First-principles data

Compound & Symmetry & Method & Result & observed \\
\hline
NaMnF$_4$ & P2$_1$/c & DFT (r2SCAN) & current spin polarization P (maximized over direction) 0.0 %; maximum altermagnetic splitting ΔE$_{max}$ 0.00 eV; mean altermagnetic band splitting 0.000 eV; energy gain of the most stable altermagnetic configuration over the lowest non-altermagnetic one -10.7 meV per magnetic atom & - \\
Ba$_4$Mn$_3$SiO$_{12}$ & R$\bar{3}$m & DFT (r2SCAN) & V/N 12.4 A^3/atom & - \\
Na2FeO3 & C2/m & DFT (r2SCAN) & V/N 10.6 A^3/atom & - \\
CsAgMgSe$_2$ & I$\bar{4}$m2 & HSEsol & V/N 27.5 A^3/atom & - \\
K$_2$NiBr$_6$ & P6$_3$mc & r2SCAN+rVV10 & net magnetization 0.00 Bohr magnetons per atom & - \\
MgZn$_3$Te$_4$ & I$\bar{4}$2m & r2SCAN+rVV10 & V/N 29.4 A^3/atom & - \\
wurtzite CoO & P63mc & r2SCAN+rVV10 & formation energy per atom -1.12 eV/atom & CoO (Fm-3m): formation enthalpy = -237.9 kJ/mol, or -1.233 eV/atom \\
RbPdCrF6 & P4/nmm & r2SCAN+U & V/N 15.3 A^3/atom & - \\